Simulation summary

Q: What does WC give for InMgIBrCl (Pmmm)?
A: The calculated bandgap energy is 2.02 eV.

Task: estimate the HSE06 result for HfZrCN (I-4m2).
Answer: calculated bandgap energy 0.00 eV

Task: estimate the HSE06 result for ordered YP₀.₅Sb₀.₅ (P4/mmm).
Answer: calculated bandgap energy 0.00 eV

Task: estimate the HSE06 result for magnesium zinc indium selenide (Mg₂ZnIn₂Se₆) (P1).
Answer: calculated bandgap energy 1.93 eV

Q: What does DSH give for BaCsSbBr₆ (P312)?
A: The calculated bandgap energy is 5.28 eV.

Q: What does r²SCANh give for YAlO3 (P21/m)?
A: The calculated bandgap energy is 5.75 eV.

Q: What does r2SCAN give for LaAl intermetallic (P6₃/mmc)?
A: The calculated bandgap energy is 0.00 eV.
When LaAl (Cmcm) is measured, the band gap is 0 eV (a metal, no gap).

Q: What does PBEsol give for lithium ruthenium fluoride (LiRuF₆) (P312) ((0001) plane strained biaxially by -1.2%)?
A: The calculated bandgap energy is 0.98 eV.

Task: estimate the HSE06 result for tin niobium telluride (Sn₂NbTe₆) (C2/m).
Answer: calculated bandgap energy 0.00 eV

Q: What does PBEsol give for TlHg₂LiTe₂Se₂ (C2)?
A: The calculated bandgap energy is 0.00 eV.

Q: What does mBEEF give for ordered HgSe₀.₅S₀.₂₅Te₀.₂₅ (Pm)?
A: The calculated bandgap energy is 0.00 eV.

Q: What does MN12-SX give for indium gallium phosphide (InGa₂P₃) (C222)?
A: The calculated bandgap energy is 1.78 eV.